Computed values

SnI₄ [P-43m] was studied in r2SCAN+D3(BJ) (remark: without LO-TO splitting), where its top zone-centre optical mode equals 204 cm-1. Within DFT (PBE), VWSe4 [P-6m2] (on the lattice of TaWSe4) is found to have an electronic DOS in a window of about ±0.2 eV centered on the Fermi energy of 0.182 states/eV per atom, a spin polarisation in the vicinity of the Fermi level of -45.43 % and a largest atomic spin magnetic moment of 1.188 μB. Within PBE+U, Na2NiF5 [C2/m] is found to have a net magnetization of 0.00 μB per atom. CaCuO₂ [P4/mmm] ((001) in-plane biaxial strain of +2.4%) was studied in DFT (PBE), where its electronic DOS in a window of about ±0.2 eV centered on the Fermi energy equals 0.220 states/eV per atom, its mean Fermi velocity ⟨v_F⟩ equals 5.653 10⁵ m/s, its strain energy equals 17.67 meV per atom and its mean biaxial stress (tension positive) equals 9.153 GPa. A 2D form of HfZrS₄ (uniaxial strain of +2.4% parallel to the shortest primitive vector) was studied in HSE06@PBE, where its ionization potential (IP) equals 6.88 eV. Within DFT-LDA, InGa2AsSb2 [I-4m2] (-0.5% uniaxial strain along [100]) is found to have a mean atomic volume of 27.7 Å³ per atom. Within MACE-MPA-0 (machine-learned potential), SrHgPI [Pmm2] is found to have a Hill shear modulus of 12.24 GPa, a modulus of elasticity (Hill average) of 30.88 GPa, an isotropic Poisson ratio (VRH) of 0.262, a polycrystalline longitudinal sound velocity of 2.721 km s⁻¹, a transverse wave speed c_T in a polycrystalline solid of 1.545 km s⁻¹ and a θ_D^el of 154.7 K. Within MACE-MPA-0 (machine-learned potential), rutile SnO₂ (remark: without LO-TO splitting) is found to have a top zone-centre optical mode of 706 cm-1. In the lab, it shows a highest zone-centre phonon of 776 cm⁻¹ (rutile, single crystal, B2g, Raman). Within DFT (PBE), Ni2GeSi [P21/m] (at 2 GPa) is found to have a mean atomic volume of 12.8 Å³ per atom. Cd3BN3 [P4/mmm] (-1% uniaxial strain along [100]) was studied in SevenNet-l3i5 (machine-learned potential), where its mean atomic volume equals 14.0 Å³ per atom. Within DFT (PBE), a 2D form of VReSe₂S₂ (uniaxial strain of +0.5% in the sheet plane, transverse to the shortest primitive vector) (remark: doubtful) is found to have an ionization potential (IP) of 5.34 eV. Within r2SCAN meta-GGA, Fe₂PtNi [Pmmm] (ε_[010] = +2.4%, uniaxial) is found to have a calculated band gap of 0.00 eV. Within rSCAN, SiSn [R3m] is found to have a harmonic mean of the directional hole effective masses of 0.132 mₑ. ReSTe [R3m] (at 2 GPa) was studied in PBE+D3(BJ), where its mean atomic volume equals 19.1 Å³ per atom. In the lab, ReSTe (F-43m) at ambient pressure shows a volume of 21.19 Å³/atom (diffraction). Within PBE+U, CaAgNiF₆ [P-31c] is found to have a net magnetization of 0.11 μB per atom. La₃ScO₆ [Pm] was studied in r2SCAN meta-GGA, where its mean atomic volume equals 15.7 Å³ per atom.